DFT results

- CuIrMg4 (I422, #97), at a pressure of 10 GPa: HISS wavenumber of the lowest-lying optical phonon at the Brillouin zone centre (negative if imaginary) 130.5 1/cm
- Mn2Si2Y (I4/mmm, #139): PBEsol+SOC net magnetization 0.7 μB/atom
- Cu3S3TeV (R3m, #160): HSE06 wavenumber of the lowest-lying optical phonon at the Brillouin zone centre (negative if imaginary) 76.92 1/cm
- Hg4PbSe2Te3 (I-4m2, #119): r²SCAN+rVV10 calculated energy band gap 0.2 eV
- GaSbTa6 (Pm-3, #200): LDA calculated energy band gap 0.0 eV
- CoNi4Pd3 (P4/mmm, #123): MACE-MPA-0 (machine-learned potential) wavenumber of the lowest-lying optical phonon at the Brillouin zone centre (negative if imaginary) 71.87 1/cm
- InAgSeTe (R-3m): PBEsol electronic DOS in a window of about ±0.2 eV centered on the Fermi energy 0.264 states/eV per atom
- HfTi2In3 (P-3m1): PBEsol+DMFT maximum long-time d-shell magnetic moment in the paramagnetic phase 0.371 μ_B, maximum equal-time d-shell moment 1.713 μ_B, quasiparticle mass enhancement 1.251
- alpha-quartz SiO2 (P3221), -2% biaxial strain in the (0001) plane: PBEsol (remark: without LO-TO splitting) top zone-centre optical mode 1130 1/cm [measured: unstrained SiO2 (P3221): highest zone-centre phonon = 1157 cm⁻¹ (1.5 K, infrared reflectivity fit)]
- BCTa2 (P-6m2, #187): MACE-MPA-0 (machine-learned potential) formation enthalpy -0.3 eV per atom
- BeCd4S5 (I-4), at 0.5 GPa: N12 calculated energy band gap 1.8 eV
- CdCuLa2 (P4/mmm, #123): HSE06 volume 28 Å3/atom
- CGe2Pt3Ti3 (I-4m2, #119): PBEsol0 volume 16 Å3/atom
- NZr2 (P4_2/mnm, #136): PBEsol formation enthalpy -1.4 eV per atom
- MgS2SeTeZn3 (Amm2, #38): r2SCAN (remark: doubtful) mean high-frequency relative permittivity 5.809, orientationally averaged refractive index in the long-wavelength limit 2.410
- lithium gallium sulfide (LiGaS2) (P-4m2, #115): rSCAN calculated smallest direct gap 2.726 eV [measured: LiGaS2 (Pna21): band gap = 3.93 eV (300 K, optical absorption)]
- C2GeSi7 (Imm2, #44): PBEsol volume 16 Å3/atom
- Ga5N6Sc (P3m1, #156): LDA me* 0.21 m0
- MgS4Zn3 (P3m1, #156): PBEsol formation enthalpy -1.0 eV per atom
- Al5AsP4 (I-4m2, #119), -3.6% [100] uniaxial strain: PBEsol strain energy per atom 10.80 meV atom⁻¹, longitudinal stress in uniaxial tension (+) or compression (−) -4.613 GPa
- Ga4InN5 (Immm, #71): vdW-DF2 calculated energy band gap 0.0 eV [measured: In0.20Ga0.80N (alloy, P63mc): band gap = 2.4 eV (film, 298 K, n-type, corrected for Fermi energy using interpolated electron mass, resonant Raman scattering)]
- CdO6SiZn3 (R3m, #160): PBEsol (remark: without LO-TO splitting) top zone-centre optical mode 647 1/cm
- MgSe2Te3Zn4 (I-4m2, #119), +2.4% [001] uniaxial strain: HSE06 volume 27 Å3/atom
- In2Li2Se3Te (C2, #5): r2SCAN wavenumber of the lowest-lying optical phonon at the Brillouin zone centre (negative if imaginary) 58.57 1/cm, mean high-frequency relative permittivity 5.669, orientationally averaged refractive index in the long-wavelength limit 2.381